Simulation summary

Calculations on rock-salt YN (space group Fm-3m) with DFT (PBEsol) (remark: without LO-TO splitting) yield an ω_max(Γ) of 185 cm-1.
Calculations on B1 zirconium nitride with DFT (PBEsol) (remark: without LO-TO splitting) yield an ω_max(Γ) of 501 cm-1.
Calculations on monoclinic silicon disulfide (SiS2) (space group P21/c) ((100) in-plane biaxial strain of +0.5%) with revPBE+D3(BJ) (remark: without LO-TO splitting) yield an ω_max(Γ) of 596 cm-1. Measurements on unstrained SiS2 (bulk chain structure of edge-sharing tetrahedra, Ibam) find a highest zone-centre phonon of 630 cm⁻¹ (Raman).
With SevenNet-0 (machine-learned potential), we obtain for Nb2SeC (space group Imm2) (remark: doubtful: it relaxed to a cell whose proportions differ from the given one's by over 8%; without LO-TO splitting) an ω_max(Γ) of 475 cm-1.